Computed values

When Ba2YCu3O8 (space group P4/mmm) is calculated with r²SCAN, the DOS within ~0.4 eV of E_F is 0.452 states/eV per atom.

When SnCdO2 (space group P4mm) (under an applied pressure of 2 GPa) is calculated with PBEsol (remark: doubtful: the average over energy may be far from the value at the Fermi level itself, and can even change the other way), the DOS within ~0.4 eV of E_F is 0.305 states/eV per atom.

We ran r²SCAN on Sr2ZrRuO6 (space group P4/mbm) ([110] axis strained uniaxially by +2%) and found that its DOS within ~0.4 eV of E_F is 0.364 states/eV per atom.

When Pd4GeSi3 (space group Pmc21) (on the lattice of Ni4GeSi3) is calculated with PBEsol, the DOS within ~0.4 eV of E_F is 0.199 states/eV per atom.

When PtPb4 (space group Ccce) is calculated with revTPSS, the DOS within ~0.4 eV of E_F is 0.423 states/eV per atom.

When HfTi2TaO8 (space group Imm2) (in the HfTi2VO8 lattice) is calculated with WC, the DOS within ~0.4 eV of E_F is 0.398 states/eV per atom, the degree of spin polarisation around E_F is 48.59 % and the maximum site-projected spin moment is 0.412 Bohr magnetons.

When Ru2CoNiSi8 (space group R-3m) is calculated with LDA, the DOS within ~0.4 eV of E_F is 0.391 states/eV per atom.

When Fe3Co10Ni (space group P3m1) is calculated with PBEsol, the DOS within ~0.4 eV of E_F is 1.204 states/eV per atom, the degree of spin polarisation around E_F is -31.33 % and the maximum site-projected spin moment is 2.130 Bohr magnetons.

We ran PBEsol on Ir5B4 (space group P63/mmc) (+1% (0001) biaxial strain) and found that its DOS within ~0.4 eV of E_F is 0.401 states/eV per atom, its E(ε) − E(0) is 2.112 meV per atom and its average in-plane stress (tensile positive) is 2.934 GPa.

When HgCr2S4 (space group Fd-3m) (-2% uniaxial strain along [110]) is calculated with PBEsol, the DOS within ~0.4 eV of E_F is 0.242 states/eV per atom, the degree of spin polarisation around E_F is 86.05 %, the maximum site-projected spin moment is 2.862 Bohr magnetons, the E(ε) − E(0) is 2.217 meV per atom and the uniaxial stress (tension positive) is -1.766 GPa. Experiment gives HgCr2S4 (Fd-3m) an ordered moment of 2.7 μB (for Cr, give or take 0.1, at 1.5 K, by neutron diffraction, on a powder).

We ran LDA on Ti2Pt2GeSi (space group Pmn21) (remark: doubtful: the average over energy may be far from the value at the Fermi level itself, and can even change the other way) and found that its DOS within ~0.4 eV of E_F is 0.491 states/eV per atom.

We ran LDA on VW4Si10 (space group I4/mmm) (under an applied pressure of 6 GPa) and found that its DOS within ~0.4 eV of E_F is 0.208 states/eV per atom.

When Ta2Nb3VN6 (space group P3m1) (P3m1 order with 0% unlike pairs) is calculated with PBEsol, the DOS within ~0.4 eV of E_F is 0.142 states/eV per atom and the ΔE relative to the P3m1 ordered structure (10% unlike pairs) is 1.348 meV per atom.

When Sn3Ge5 (space group Pm) is calculated with vdW-DF-cx, the DOS within ~0.4 eV of E_F is 0.086 states/eV per atom.

When CoNb3S6 (space group P6322) (-3% (0001) biaxial strain) is calculated with PBEsol, the DOS within ~0.4 eV of E_F is 0.464 states/eV per atom, the E(ε) − E(0) is 26.18 meV per atom and the average in-plane stress (tensile positive) is -8.811 GPa.

When HfW2NbO8 (space group P2/m) is calculated with PBE, the DOS within ~0.4 eV of E_F is 0.448 states/eV per atom.